r²SCAN predicts that PbS2Sn [Fd-3m] (remark: doubtful: it includes the strain energy of another functional's geometry) has a ΔE relative to the P4/mmm configuration of -0.072 meV per atom. GGA-PBE gives PbFe2ZrO6 [R3] an average volume per atom of 12.3 Å^3/atom. GGA-PBEsol predicts that FeO4Ti [C222] (+1.5% uniaxial strain along [110]) has a net spin moment of 0.00 μB/atom. GGA-PBE predicts that BiLi [P4/mmm] (at 1 GPa) has an average volume per atom of 23.6 Å^3/atom. GGA-PBE predicts that B4Co4Ho [P4_2/nmc] has a lattice parameter a of 4.996 Å and a unit-cell edge length c of 6.960 Å. When it is measured, a = 5.02, c = 7.003 Å (298 K). PET-OMAD-S (machine-learned potential) predicts that B2 AlPt [Pm-3m] (-1.5% biaxial strain in the (001) plane) (remark: without LO-TO splitting) has a highest optical phonon frequency at Γ of 233 cm-1. MS2 predicts that CoGeIrSi [Pmm2] (remark: doubtful) has a spin polarization near the Fermi level of -25.15 %. SevenNet-0 (machine-learned potential) predicts that CoPdPt [P3m1] has a wavenumber of the lowest-lying optical phonon at the Brillouin zone centre (negative if imaginary) of 63.52 cm-1. WC gives HfO8SiZr2 [I-4] (at 5 GPa) (remark: doubtful) an electron band mass of 2.58 m0. PET-OMat-S (machine-learned potential) predicts that GeNi2Pd2Si3 [Pm] (remark: without LO-TO splitting) has a highest optical phonon frequency at Γ of 370 cm-1. GW (G₀W₀@PBE) predicts that O4SnTi [I-4m2] has a calculated lowest direct band-gap energy E_dir of 4.285 eV. r²SCAN predicts that FeO8RbTi3 [Cm] has a maximum spin magnetic moment on a single atom of 4.100 μB. GGA-PBE gives BaO6Ru2Sr [P4/mmm] a volumetric mass density of 6.772 g cm⁻³, an average nearest-neighbor distance of 2.158 Å, a lattice parameter a of 4.004 Å, a unit-cell edge length c of 8.001 Å and a Ru-site bond length averaged over the 6 nearest neighbours of 2.002 Å. PBE+D3(BJ) gives hexagonal Na3Sb [P6_3/mmc] (-1.5% biaxial strain in the (0001) plane) an E_strain of 2.627 meV per atom and a mean in-plane stress σ∥ (positive = tensile) of -1.041 GPa. SevenNet-0 (machine-learned potential) predicts that ScGaAl2P4 [P4/mmm] has an average volume per atom of 17.2 Å^3/atom. GLLB-SC predicts that AlAs2Ga [P3m1] has an electron band mass of 0.15 m0. GGA-PBE predicts that BaHf2O6Sr [Fm-3m] (-1.2% biaxial strain in the (001) plane) has a calculated VBM–CBM gap of 3.61 eV. LAK gives CoP [P6_3/mmc] (remark: doubtful: it includes the strain energy of another functional's geometry) a ΔE (vs. Pnma phase) of 91.24 meV per atom. SCAN gives TaNb3N4 [C2] (C2 order with 44% unlike pairs) (remark: doubtful: it includes the strain energy of another functional's geometry) an energy measured from that of the C2 ordering with an unlike-pair fraction of 50% of -1.782 meV per atom. GGA-PBEsol predicts that PtSi4TaTi2 [Pmmm] has a volumetric mass density of 8.361 g cm⁻³, an average nearest-neighbor distance of 2.535 Å, a lattice parameter a of 3.674 Å, a unit-cell parameter b of 4.455 Å, a unit-cell edge length c of 7.089 Å and a Pt-site bond length averaged over the 12 nearest neighbours of 2.739 Å. PBE+D3(BJ) gives rock-salt BrK (at 1 GPa) a mh* (harmonic average over directions) of 1.221 m0. GGA-PBEsol gives CsH2K [R-3m] a calculated lowest direct band-gap energy E_dir of 2.365 eV. RPBE predicts that rock-salt TiN [Fm-3m] (+2% biaxial strain in the (001) plane) has an average volume per atom of 10.1 Å^3/atom. When unstrained TiN (Fm-3m) is measured, the volume is 9.51 Å³/atom (diffraction). MACE-MPA-0+D3(BJ) (machine-learned potential) gives CdHgSe2 [P3m1] a wavenumber of the lowest-lying optical phonon at the Brillouin zone centre (negative if imaginary) of 23.43 cm-1.